Computed values

compound; symmetry; case; functional; remark; result; observed
FePtAs; P-62m; -; DFT-PBE; -; net magnetization 0.9 μ_B/atom; -
trigonal Ge3Si; P3m1; (11-20) slab, d_slab = 5.9 Å, hydrogen termination; DFT-PBEsol; -; E_vac − E_CBM 3.1 eV; -
rhombohedral PbPTe3; R-3; two-dimensional crystal, 1-layer; rev-vdW-DF2; -; E_vac − E_CBM 4.3 eV; -
orthorhombic Pt3CoSi4; Cmc21; -; PET-OMat-S (machine-learned potential); -; E_form -0.6 eV/atom; -
omega-Zr; P6/mmm; -; PET-MAD-S 1.6 (machine-learned potential); -; V/N 23 A^3/atom; Zr (Im-3m): volume = 23.72 Å³/atom (diffraction)
PtCuAl4; I422; -; PET-MAD-S 1.6 (machine-learned potential); -; V/N 15 A^3/atom; -
orthorhombic calcium diantimonide (CaSb2); Cmcm; neutral Va_{Ca}, calcium-rich, 30 atoms/cell; DFT-PBEsol; doubtful; E_form 2.7 eV; -
monoclinic Pd2Ni3; C2/m; (001) slab, t_film = 16.4 Å; MEAM (force field); -; γ_surf 1.7 J m-2; -